monoclinic MnAu5Ag4 (No. 10) by optB88-vdW (remark: not the ground state; doubtful: it includes the strain energy of another functional's geometry) => enthalpy of formation -0.03 eV/atom
PbSnO2 (Pmmn) by DFT (LDA) (remark: doubtful: it includes the strain energy of another functional's geometry) => enthalpy of formation -1.15 eV/atom
trigonal Al6OsReU4 (No. 164), +3% strain applied along the [0001] axis by DFT (r2SCAN) (remark: doubtful) => energy difference ΔE with respect to the unstrained lattice 9.234 meV per atom, uniaxial stress (tension positive) 5.221 GPa
monoclinic Cu3Au2YO6 (No. 12) by DFT (r2SCAN) => atomic volume 15.0 Å³/atom
tetragonal Ni2PtFe (No. 123) by PET-OMat-S (machine-learned potential) => min. optical phonon freq. at Γ (imag. as negative) 139.2 1/cm
rhombohedral magnesium germanium nitride (MgGeN2) (No. 166), +0.5% strain applied along the [1-100] axis by hybrid DFT (HSE06) => theoretical direct gap Eg,dir 4.327 eV, energy difference ΔE with respect to the unstrained lattice 0.311 meV per atom, uniaxial stress (tension positive) 2.119 GPa [measured: MgGeN2 (Pna21): band gap 4.28 eV (film, optical transmittance)]
Al4B3P3As4 (R3m), -0.75% uniaxial strain along [0001] by DFT (r2SCAN) => unit cell dimension a 3.679 angstrom, cell length c 64.14 angstrom, calculated density 3.531 g/cm3, avg. NN distance rNN 2.190 angstrom, min. P–1NN distance 2.206 angstrom, longest P bond length in the first coordination shell 2.353 angstrom
hexagonal Ir6VTi (No. 187) by DFT (LDA) => atomic volume 13.7 Å³/atom
trigonal Cd2SeTe (No. 156), shear strain of +1.5% between the [0001] and [11-20] directions by DFT (PBEsol) => energy difference ΔE with respect to the unstrained lattice 0.256 meV per atom, shearing stress (τ) 0.176 GPa
orthorhombic AsNO (No. 24), at the lattice parameters of PNO by DFT (r2SCAN) => B0 84 GPa
Cu2HgSnSe2S2 (Fmm2), +1.6% biaxial strain in the (001) plane by DFT (r2SCAN) => unit cell dimension a 8.218 angstrom, b 8.228 angstrom, cell length c 10.99 angstrom, calculated density 5.977 g/cm3, avg. NN distance rNN 2.404 angstrom, min. Cu–1NN distance 2.314 angstrom
Ti2NbSiGe5 (C2), at 2 GPa by DFT (PBEsol) => atomic volume 15.1 Å³/atom
rhombohedral Nb5TaC6 (No. 155), biaxial ε∥ = -0.5%, (0001) plane by DFT (PBEsol) => DOS near EF (about ±0.4 eV) 0.420 states/eV per atom, energy difference ΔE with respect to the unstrained lattice 1.218 meV per atom, average in-plane stress (tensile positive) -2.909 GPa
cubic AuInSb (No. 216) by DFT (PBEsol) => DOS near EF (about ±0.2 eV) 0.554 states/eV per atom, ⟨vF⟩ 8.035 10⁵ m/s
tetragonal Pt3V2 (No. 139) by DFT (PBEsol) => theoretical band gap 0.00 eV
cubic CdPd7 (No. 225), biaxial ε∥ = +1.2%, (110) plane by hybrid DFT (HSE06) => theoretical band gap 0.00 eV